Computed values

| compound | space group | system | functional | remark | result | experimental value |
|---|---|---|---|---|---|---|
| PTa | P-6m2, No. 187 | lattice fixed to that of MoP | MACE-MPA-0 (machine-learned potential) | without LO-TO splitting | highest Γ-point phonon frequency 338 cm⁻¹ | unstrained PTa (I41md): highest zone-centre phonon = 411 cm⁻¹ (single crystal, Raman at room temperature) |
| AlW7 | P2/m, No. 10 | - | PBEsol | - | DOS near EF (about ±0.2 eV) 0.493 states/eV per atom | - |